Calculated properties

When ordered Si0.5Ge0.5 (P63mc, #186) is calculated with PET-MAD-S 1.6 (machine-learned potential) (remark: without LO-TO splitting), the highest Γ-point phonon frequency is 412 cm-1. In the lab, Si0.5Ge0.5 (diamond-type random alloy, Fd-3m) shows a highest zone-centre phonon of 490 cm⁻¹ (film, 300 K, Raman scattering). When Sr2CdH6 (Fm-3m) (on the lattice of Ba2CdH6) is calculated with DFT-PBEsol (remark: without LO-TO splitting), the highest Γ-point phonon frequency is 1190 cm-1. When Pd2Sc (Fddd, #70) is calculated with DFT-PBEsol (remark: without LO-TO splitting), the highest Γ-point phonon frequency is 233 cm-1. When HgNa2F5 (P4/mmm, #123) is calculated with DFT-r2SCAN (remark: without LO-TO splitting), the highest Γ-point phonon frequency is 524 cm-1. When Tl2ZrCl4IBr (Cm) (+1.5% biaxial strain in the (001) plane) is calculated with DFT-PBEsol (remark: without LO-TO splitting), the highest Γ-point phonon frequency is 303 cm-1. When Sn3SSe3Te2 (P3m1) is calculated with rVV10 (remark: without LO-TO splitting), the highest Γ-point phonon frequency is 258 cm-1. We ran DFT-r2SCAN on W3Ti (Fm-3m, #225) (remark: without LO-TO splitting) and found that its highest Γ-point phonon frequency is 297 cm-1. We ran SevenNet-0 (machine-learned potential) on GaCu2Rh (P4/mmm, #123) (+3% uniaxial strain along [110]) (remark: without LO-TO splitting) and found that its highest Γ-point phonon frequency is 222 cm-1. When Tl2SCl6 (Immm, #71) (on the lattice of K2SCl6) is calculated with HISS (remark: without LO-TO splitting), the highest Γ-point phonon frequency is 335 cm-1. We ran DFT-r2SCAN on ordered Zn0.5Hg0.5O (R-3m, #166) (remark: without LO-TO splitting) and found that its highest Γ-point phonon frequency is 659 cm-1. When Hg2GeSiBi4 (I-4) is calculated with rev-vdW-DF2 (remark: without LO-TO splitting), the highest Γ-point phonon frequency is 263 cm-1. When Al2AgRu2Ti (Cmmm, #65) is calculated with DFT-r2SCAN (remark: without LO-TO splitting), the highest Γ-point phonon frequency is 340 cm-1. When TiV2Mn3 (P4/mmm) is calculated with PET-OMat-S (machine-learned potential) (remark: without LO-TO splitting), the highest Γ-point phonon frequency is 343 cm-1. When Zn3BeO4 (P-4m2, #115) is calculated with MACE-MPA-0+D3(BJ) (machine-learned potential) (remark: without LO-TO splitting), the highest Γ-point phonon frequency is 745 cm-1. We ran DFT-HSE06 on AuIrTi4 (P4/mmm, #123) (remark: without LO-TO splitting) and found that its highest Γ-point phonon frequency is 364 cm-1. We ran DFT-PBEsol on ordered Zr0.75Hf0.25Zn (P4/mmm, #123) (remark: without LO-TO splitting) and found that its highest Γ-point phonon frequency is 196 cm-1.